Computed values

formula	space group	system	theory	remark	result	experiment
ordered In$_{0.625}$Al$_{0.375}$N	Pm	sulfur substituting for nitrogen ($\mathrm{S_{N}}$) (site 1 of 6), 1 out of 16	SevenNet-0 (machine-learned potential)	-	substitution energy 0.29 eV	-
ZrTi$_2$WN$_2$	Amm2	-	PBEsol	-	atomic volume 12.8 Å³/atom	-
F6 Rh1 Y1	R-3, #148	-	HSE06	doubtful: it relaxed to a cell whose proportions differ from the given one's by over 8%	calculated maximum gap around the Fermi energy 4.431 eV; calculated HOMO-LUMO gap 4.431 eV	-
HfTiNbPd(110) surface	P4mm	4.6-Å-thick slab	HSE06	-	calculated energy band gap 0.00 eV	-
Mg$_3$La$_3$PdAu$_2$	P31m	neutral gold vacancy ($\mathrm{V_{Au}}$), 54-atom simulation cell, with respect to the elemental phases	HSE06	doubtful: it includes the strain energy of another functional's geometry	formation energy E$_f$ 2.13 eV	-
CdSiPAs	Cc	(010) surface, 12.2 Å film	HISS	-	IP 5.95 eV	-
NbW3S4Se4	P-6m2	-	SCAN	-	near-Fermi-level density of states (DOS, window half-width ≈ 0.4 eV) 0.232 states/eV per atom	-
ordered GaAs$_{0.8}$Sb$_{0.2}$	I$\bar{4}$	cadmium substituting for gallium ($\mathrm{Cd_{Ga}}$) (next to 4 As), 1 out of 20	PET-MAD-S 1.6 (machine-learned potential)	-	substitution energy 0.66 eV	-
ScPd$_6$Sn$_2$(10$\bar{1}$0) surface	P$\bar{6}$2m	19.4-Å-thick slab	HSE06	-	electron work function 4.67 eV	-
MnWO4	Cmcm	neutral O vacancy (3-fold site), 36-atom cell, from the pure elements	r²SCAN+rVV10	not the ground state	formation energy E$_f$ 5.67 eV	-
TaN	P-62m	Ga substituting for Ta (6-fold site), 1 in 18	HSE06	-	near-Fermi-level density of states (DOS, window half-width ≈ 0.4 eV) 0.112 states/eV per atom	-
Ba$_2$SiO$_2$S$_2$(010) surface	P2$_1$/m	12.1-Å-thick slab	MS-PBEl	-	IP 5.29 eV	-
Ga$_7$P$_6$As	R3m	germanium substituting for gallium ($\mathrm{Ge_{Ga}}$) (site 6 of 7), 1 out of 21	vdW-DF-C09	doubtful: it includes the strain energy of another functional's geometry	substitution energy 1.60 eV	-
Ti$_4$MnRh$_3$	P4/mmm	-	PBEsol	-	formation energy from the elements -0.69 eV atom⁻¹	-
fcc cobalt metal	-	-	MS0	-	near-Fermi-level density of states (DOS, window half-width ≈ 0.4 eV) 0.692 states/eV per atom; spin polarization P close to the Fermi level -50.08 %; maximum atom-resolved spin moment 1.780 μ_B	Co (cubic close-packed (fcc), nanocrystalline, Fm-3m): ordered moment 1.8 μB (film, 21.6 nm, for Co, 300 K, SQUID magnetometry)
zinc telluride	Pmmn	-	r²SCAN	-	atomic volume 30.9 Å³/atom	ZnTe (F-43m): volume 28.22 Å³/atom (diffraction)
Co3NiCu3	Imm2	(010) surface, 5.2 Å film	PBEsol	-	near-Fermi-level density of states (DOS, window half-width ≈ 0.2 eV) 0.959 states/eV per atom; spin polarization P close to the Fermi level -60.89 %; maximum atom-resolved spin moment 1.859 μ_B	-
MnAu$_2$Ag$_6$(100) surface	C2/m	11.7-Å-thick slab	HSE06	-	near-Fermi-level density of states (DOS, window half-width ≈ 0.2 eV) 0.267 states/eV per atom; spin polarization P close to the Fermi level -2.93 %; maximum atom-resolved spin moment 4.558 μ_B	-
ZrPtSi	P63mc	(10-10) surface, 3.6 Å film	r²SCAN	-	near-Fermi-level density of states (DOS, window half-width ≈ 0.2 eV) 1.210 states/eV per atom	-
Sc$_4$BiSb$_2$	I$\bar{4}$2d	neutral antimony vacancy ($\mathrm{V_{Sb}}$), 28-atom host supercell	r²SCAN	-	near-Fermi-level density of states (DOS, window half-width ≈ 0.4 eV) 1.068 states/eV per atom	-
BiSb$_7$S$_{12}$	Pm	-	rev-vdW-DF2	-	formation energy from the elements -0.40 eV atom⁻¹	-
NiAl$_4$(110) surface	I4/mmm	7.8-Å-thick slab	r²SCAN	-	electron work function 4.56 eV	-
Ti$_5$WRu$_6$	-	(001)-oriented slab, ≈13-Å-thick layer, film plane {110} in the underlying cubic frame, outermost Ru exchanged for Ir	SG4	-	electron work function 4.33 eV	-
W2MoS4Se2	P-6m2	-	HSE06+D3(BJ)	-	calculated maximum gap around the Fermi energy 1.474 eV; calculated HOMO-LUMO gap 1.474 eV	-